DFT results

At the HSE06@PBE level, BaWO4 in No. 63 shows a computed energy gap of 3.79 eV.
At the DFT (LDA) level, TaSiC2 in Pmm2 shows an electronic density of states near the Fermi level (within about 0.2 eV) of 0.370 states/eV per atom.
At the DFT (LDA) level, Cs2HgF4 in No. 139 (-3% (001) biaxial strain) shows a length of lattice vector a of 4.401 Å, a cell parameter along the c axis of 14.42 Å, a D_calc of 6.451 g/cc, an average nearest-neighbor distance of 2.400 Å, a minimum first-shell coordination distance d_min of Cs of 2.818 Å and a longest Cs–neighbour distance in the first coordination sphere of 3.117 Å. In experiments on unstrained Cs2HgF4 (I4/mmm), a = 4.625 Å (single crystal, single-crystal diffraction).
At the DFT (r2SCAN) level, ordered In0.5Ga0.5As in No. 156 ((11-20) in-plane biaxial strain of +1.5%, no out-of-plane cell relaxation) (remark: without LO-TO splitting) shows a highest-frequency Γ mode without LO–TO splitting of 236 1/cm.
According to DFT-PBE, SiO2 in No. 5 (-0.75% (001) biaxial strain) has a longest Si–neighbour distance in the first coordination sphere of 1.650 Å and a perpendicular strain ε_⊥ along the (001) normal of 0.557 %.
According to MACE-MPA-0 (machine-learned potential), Ta2Se5 in Cmmm (remark: without LO-TO splitting) has a highest-frequency Γ mode without LO–TO splitting of 209 1/cm.
According to r²SCAN+rVV10, Ge2CO6 in No. 21 has a cell volume per atom of 12.9 Å³/atom.
According to DFT (r2SCAN), Hf3VCN3 in No. 107 (keeping the Hf3ZrCN3 lattice) has a computed energy gap of 0.00 eV.
At the TASK level, PbSi3C4 in No. 156 shows a CBM effective mass of 0.33 m₀.
According to DFT-PBEsol, CoPdSi4 in No. 141 has a heat of formation of -0.46 eV per atom.
At the rev-vdW-DF2 level, MoN in No. 194 shows an electronic density of states near the Fermi level (within about 0.2 eV) of 0.388 states/eV per atom.
At the PET-OMat-S (machine-learned potential) level, WP in No. 187 (-1.5% (0001) biaxial strain) shows a lowest ω_opt(Γ) (< 0 if imaginary) of 368.6 1/cm.